Simulation summary

Measurements on In2Zn2S5 (R3m) find a = 3.85, c = 46.27 Å (diffraction). We ran r²SCAN0 on In2Zn2S5 in R3m and found that its unit-cell edge length a is 3.876 Å and its c-axis length is 45.557 Å.

Experiment gives Ti5Si3 (P63/mcm) a shear modulus of 96 GPa (single crystal, Hill average of elastic constants measured by resonance), a Young's modulus of 268 GPa (nanoindentation), a Poisson's ratio of 0.22 (hexagonal D88 (Mn5Si3 type), single crystal, derived from measured single-crystal elastic constants), a C11 of 285 GPa (hexagonal Ti5Si3, 298 K), a C12 of 106 GPa (single crystal, rectangular parallelepiped resonance) and a C13 of 53 GPa. We ran BLYP on hexagonal Ti5Si3 and found that its isotropic modulus of rigidity is 79.7 GPa, its effective isotropic Young modulus Y is 197 GPa, its isotropic Poisson ratio ν is 0.235, its elastic stiffness coefficient c11 is 244 GPa, its elastic stiffness coefficient c12 is 99.0 GPa and its elastic stiffness coefficient c13 is 50.1 GPa.

We ran SCAN on Hg3Se2Br2 in C2/m and found that its E_form is -0.40 eV per atom.

Experiment gives AlAs (F-43m) a bulk modulus of 78.1 GPa. We ran r²SCAN, Reuss's bound at 300 K on zinc-blende AlAs in F-43m and found that its compression modulus is 74 GPa.